Q: What does HSE06+D3(BJ) give for InSb (indium antimonide) in No. 129?
A: The density of states within about 0.2 eV of the Fermi level is 0.152 states/eV per atom.

Task: estimate the DFT-LDA result for SrB$_2$S$_4$ in No. 66 (remark: doubtful: it includes the strain energy of another functional's geometry).
Answer: energy of formation -1.1 eV per atom

Q: What does GGA-PBEsol give for SrBaNF in No. 160?
A: The volume is 20 Å³ per atom.

Task: estimate the TM result for LiSrCuF6 in P312 (remark: doubtful: it includes the strain energy of another functional's geometry).
Answer: energy of formation -2.7 eV per atom

Q: What does GGA-PBEsol give for MgCdZn$_2$Te$_4$ (magnesium cadmium zinc telluride) in No. 111?
A: The elastic constant C13 is 36.68 GPa, the elastic constant C33 is 61.47 GPa, the elastic constant C44 is 22.53 GPa, the Poisson's ratio (Hill average) is 0.327, the longitudinal speed of sound in a polycrystal is 3.561 km/s and the transverse speed of sound in a polycrystal is 1.804 km/s.

Q: What does HSE give for intermetallic Ni$_2$AgGa$_2$ in No. 164?
A: The bulk modulus is 121 GPa.

Task: estimate the r²SCAN result for Cd$_3$ZnSe$_4$ (cadmium zinc selenide) in No. 38 (+2.4% shear strain between [010] and [100]).
Answer: energy relative to the unstrained cell 0.500 meV/atom and shear stress 0.245 GPa

Task: estimate the OFR2 result for AuCsTeSe$_2$ in No. 15.
Answer: volume 33 Å³ per atom

Q: What does r²SCAN give for HgZnC$_4$N$_4$Se$_3$S in No. 1?
A: The density is 3.461 g/cm³, the mean distance to the nearest neighbour is 1.494 Å, the lattice constant a is 4.841 Å, the lattice constant b is 8.291 Å, the lattice constant c is 8.309 Å and the mean distance from the Zn site to its 4 nearest neighbours is 1.944 Å.

Task: estimate the HISS+SOC result for intermetallic CdAu$_2$Sn in No. 225 (remark: without LO-TO splitting).
Answer: top optical phonon 98 cm⁻¹

Task: estimate the optB88-vdW result for In$_4$AsBi$_3$ in No. 215.
Answer: calculated band gap 0.0 eV

Task: estimate the r2SCAN+D3(BJ)-ATM result for Sr$_3$BaSSe$_3$ in No. 47 (remark: doubtful).
Answer: mean electron mass 0.40 electron masses

Task: estimate the MACE-MPA-0 (machine-learned potential) result for CeIrCoO$_6$ (cerium iridium cobalt oxide) in No. 149.
Answer: bulk modulus 147 GPa

Task: estimate the HSE result for GeSiO$_4$ in No. 65 (at 16 GPa).
Answer: calculated smallest direct gap 6.041 eV

Task: estimate the DFT-LDA result for InK$_4$I$_3$Br$_2$ in No. 12 (+3% uniaxial strain along [010], other dimensions held).
Answer: calculated smallest direct gap 2.705 eV

Task: estimate the Tersoff (force field) result for ZnO (zinc oxide) in No. 160.
Answer: volume 12 Å³ per atom
Experiment gives ZnO (P63mc) a volume of 11.90 Å³/atom (293 K, diffraction).

Task: estimate the HISS result for AlB5P5As in Pm.
Answer: volume 13 Å³ per atom

Task: estimate the rev-vdW-DF2 result for HfPt$_3$Zr$_4$N$_2$ (hafnium platinum zirconium nitride) in No. 69 (remark: doubtful: it includes the strain energy of another functional's geometry).
Answer: energy of formation -0.6 eV per atom

Task: estimate the r²SCAN result for stannite HgCu$_2$GeS$_4$ (-2.25% uniaxial strain along [110]).
Answer: energy relative to the unstrained cell 2.764 meV/atom and uniaxial stress, positive in tension -1.958 GPa

Q: What does r²SCAN give for NdGeBi in Cmcm?
A: The density of states within about 0.2 eV of the Fermi level is 0.807 states/eV per atom, the spin polarisation near the Fermi level is 63.83 % and the largest spin moment on one atom is 3.267 μB.

Task: estimate the r2SCAN+D3(BJ) result for BeCd2ZnS4 in R3m.
Answer: mean electronic relative permittivity 5.387, long-wavelength refractive index (mean over directions) 2.321 and birefringence (extraordinary less ordinary index) 0.069

Task: estimate the HSE result for AlGa$_3$N$_2$P$_2$ in No. 8.
Answer: volume 15 Å³ per atom

Task: estimate the GGA-PBEsol result for intermetallic LaMgAg in No. 139.
Answer: resistivity times mean free path, ρλ (in the basal plane) 15.26 10⁻¹⁶ Ω m², resistivity times mean free path, ρλ (along c) 19.20 10⁻¹⁶ Ω m², Poisson's ratio (Hill average) 0.423, longitudinal speed of sound in a polycrystal 3.141 km/s, transverse speed of sound in a polycrystal 1.150 km/s and elastic Debye temperature 132.5 K

Q: What does HSEsol give for intermetallic SrNiZnAl$_2$ in No. 107?
A: The calculated band gap is 0.0 eV.

Q: What does r²SCAN give for intermetallic CrIr$_3$ in No. 221?
A: The lattice constant a is 3.806 Å, the density is 18.94 g/cm³ and the mean distance to the nearest neighbour is 2.691 Å.
As measured, it has a = 3.801 Å (α', ordered Cu3Au type).

Task: estimate the DFT-LDA result for CdGaAsSe in R3m.
Answer: energy of formation -0.4 eV per atom

Task: estimate the WC result for ScMgNS in No. 123.
Answer: calculated band gap 0.6 eV

Q: What does HSE give for Na$_2$InGaTe$_4$ (sodium indium gallium telluride) in No. 82?
A: The calculated band gap is 2.2 eV.

Q: What does PET-OMat-S (machine-learned potential) give for CoFeMn$_2$Y$_2$Ge$_4$ in No. 21?
A: The energy of formation is -0.5 eV per atom.

Task: estimate the WC result for CuYTeS in No. 8 (remark: doubtful: it includes the strain energy of another functional's geometry).
Answer: energy of formation -1.1 eV per atom

Task: estimate the BLYP result for Ni$_4$AuPdRh$_2$Ge$_4$ in No. 107.
Answer: density of states within about 0.4 eV of the Fermi level 0.320 states/eV per atom

Q: What does r²SCAN give for intermetallic Rh$_7$In in No. 225?
A: The lattice constant a is 7.713 Å, the density is 12.09 g/cm³ and the mean distance to the nearest neighbour is 2.727 Å.